We ran r2SCAN50 on a neutral missing Mg atom (site 3 of 3) in Mg3Hg2ZnTe6 (P3m1) (periodic cell with 36 atoms) (remark: doubtful: the moment doesn't fit the electron count, so bands are partly filled on this k-mesh) and found that its theoretical maximum gap around the Fermi energy is 1.253 eV, its theoretical energy gap between occupied and unoccupied states is 0.000 eV, its total spin moment per cell is 1 Bohr magnetons and its maximum local spin moment is 0.595 Bohr magnetons. When a neutral missing N atom (3-fold site) in SrGeN2 (P2_1/c) (periodic cell with 32 atoms) is calculated with ωB97X (remark: doubtful), the theoretical maximum gap around the Fermi energy is 5.843 eV. We ran r2SCAN on Te substituting for I (1-fold site) in RbC2N2I3 (Pmmn) (1 in 12) and found that its theoretical maximum gap around the Fermi energy is 2.135 eV and its theoretical energy gap between occupied and unoccupied states is 0.803 eV. When a neutral S antisite on the Se site (site 3 of 3) in Cd6S2Se3Te (Pm) (periodic cell with 24 atoms) is calculated with SCAN, the theoretical maximum gap around the Fermi energy is 0.656 eV and the theoretical energy gap between occupied and unoccupied states is 0.656 eV. We ran DD-RSH-CAM on an As atom occupying a C lattice site in RbAgC2 (P4/mmm) (sublattice concentration 1/16) (remark: doubtful) and found that its theoretical maximum gap around the Fermi energy is 2.301 eV. We ran r2SCAN+SOC on a Fe atom occupying a Si lattice site in chalcopyrite magnesium silicon arsenide (sublattice concentration 1/8) and found that its theoretical maximum gap around the Fermi energy is 0.537 eV and its theoretical energy gap between occupied and unoccupied states is 0.000 eV. Experiment gives undoped MgSiAs2 (I-42d) an optical gap of 1.83 eV (at an unstated temperature). We ran WC on a Se atom occupying a Br lattice site (4-fold site) in RbCu2Br3 (Cmcm) (sublattice concentration 1/12) and found that its theoretical maximum gap around the Fermi energy is 1.547 eV and its theoretical energy gap between occupied and unoccupied states is 0.073 eV. When S substituting for Se in Lu2MnSe4 (Fd-3m) (12.5% S) is calculated with PBEsol, the theoretical maximum gap around the Fermi energy is 0.468 eV and the theoretical energy gap between occupied and unoccupied states is 0.468 eV. When Sc2InAlN4 (Cmmm) is calculated with HSE06, the theoretical maximum gap around the Fermi energy is 2.067 eV and the theoretical energy gap between occupied and unoccupied states is 2.067 eV. When a neutral Ga antisite on the P site (site 2 of 2) in Ga4NP2As (Pm) (periodic cell with 32 atoms) is calculated with PBEsol0 (remark: doubtful), the theoretical maximum gap around the Fermi energy is 1.050 eV and the theoretical energy gap between occupied and unoccupied states is 1.050 eV. When Se substituting for F in BaZnCO3F2 (P63/m) (1 in 12) is calculated with r2SCAN+D3(BJ)-ATM, the theoretical maximum gap around the Fermi energy is 4.036 eV and the theoretical energy gap between occupied and unoccupied states is 0.000 eV. When a neutral S interstitial in Sr2B2S5 (P1) (36-atom cell) is calculated with HSE06, the theoretical maximum gap around the Fermi energy is 3.598 eV and the theoretical energy gap between occupied and unoccupied states is 3.598 eV. When Ga5As4Sb (I-4m2) is calculated with r2SCAN, the theoretical maximum gap around the Fermi energy is 0.584 eV and the theoretical energy gap between occupied and unoccupied states is 0.584 eV. When a Cl atom occupying an O lattice site (2-fold site) in TiO2 (titanium dioxide) (I4/m) (sublattice concentration 1/24) is calculated with r2SCAN+D3(BJ)-ATM, the theoretical maximum gap around the Fermi energy is 2.022 eV and the theoretical energy gap between occupied and unoccupied states is 0.000 eV. In experiments on undoped TiO2 (anatase, I41/amd), the band gap is 3.2 eV. We ran HSE06 on a neutral missing Rb atom in Rb2CuTaS4 (Fddd) (periodic cell with 32 atoms) and found that its theoretical maximum gap around the Fermi energy is 3.024 eV, its theoretical energy gap between occupied and unoccupied states is 0.000 eV, its total spin moment per cell is 1 Bohr magnetons and its maximum local spin moment is 0.139 Bohr magnetons. When a neutral missing Te atom (site 2 of 2) in a sheet of SiTe2 (silicon ditelluride) (periodic cell with 24 atoms) is calculated with PBEsol+D3(BJ), the theoretical maximum gap around the Fermi energy is 1.474 eV and the theoretical energy gap between occupied and unoccupied states is 1.474 eV. We ran RS-DDH on a Mn atom occupying an In lattice site (site 2 of 2) in monoclinic indium vanadate (C2/m) (sublattice concentration 1/4) (remark: doubtful) and found that its theoretical maximum gap around the Fermi energy is 3.335 eV. We ran revPBE0 on a neutral Te vacancy (next to 3 Bi and 3 Sb) in BiSb2Te3 (P-3m1) (48-atom cell) (remark: doubtful) and found that its theoretical maximum gap around the Fermi energy is 0.470 eV and its theoretical energy gap between occupied and unoccupied states is 0.470 eV. When Si substituting for O (next to 2 Sn) in La2Sn2O7 (Fd-3m) (1 in 28) is calculated with HSE06, the theoretical maximum gap around the Fermi energy is 1.703 eV and the theoretical energy gap between occupied and unoccupied states is 1.703 eV. Experiment gives undoped La2Sn2O7 (pyrochlore, Fd-3m) a band gap of 4.5 eV. When a P atom occupying a N lattice site in Ge2N2O (Cmc2_1) (with 6.25% phosphorus) is calculated with LDA, the theoretical maximum gap around the Fermi energy is 2.631 eV and the theoretical energy gap between occupied and unoccupied states is 2.631 eV. When a Ni atom occupying a Ge lattice site in scheelite-type zirconium germanate (sublattice concentration 1/4) is calculated with AM05+U, the theoretical maximum gap around the Fermi energy is 1.807 eV and the theoretical energy gap between occupied and unoccupied states is 0.000 eV. We ran HSE06@PBE on a neutral missing Se atom in Cd2ZnS2Se (P3m1) (periodic cell with 24 atoms) and found that its theoretical maximum gap around the Fermi energy is 1.901 eV and its theoretical energy gap between occupied and unoccupied states is 1.901 eV. We ran HSE06 on a Zn atom occupying a Cu lattice site in Cu2GeSeTe2 (Cm) (sublattice concentration 1/12) and found that its theoretical maximum gap around the Fermi energy is 0.414 eV and its theoretical energy gap between occupied and unoccupied states is 0.000 eV. When a C atom occupying a P lattice site (site 3 of 4) in Ga2AlP2As (P3m1) (sublattice concentration 1/12) is calculated with PBEsol, the theoretical maximum gap around the Fermi energy is 1.153 eV and the theoretical energy gap between occupied and unoccupied states is 0.000 eV.